DFT results

formula & symmetry & system & experiment & functional & result \\
\hline
Be & P6$_3$/mmc, hexagonal & uniaxially strained by +2.4% along [0001] & unstrained Be (HCP, P63/mmc): density 1.85 g/cm³ (298 K); unstrained Be (hexagonal close packing, P63/mmc): a = 2.28, c = 3.57 Å & DFT-PBEsol & unit-cell edge length a 2.252 angstrom; lattice parameter c 3.650 angstrom; density 1.867 g/cc; mean nearest-neighbour distance 2.241 angstrom; shortest Be–X distance (X in the first shell) 2.241 angstrom; maximum first-shell Be–neighbour separation r$_{max}$ 2.252 angstrom \\
YNi$_2$B$_2$C & I4/mmm, tetragonal & - & bulk modulus 180 GPa (body-centred tetragonal borocarbide, single crystal, resonant ultrasound spectroscopy) & PET-OMAD-S (machine-learned potential) & bulk modulus B$_0$ 191 GPa \\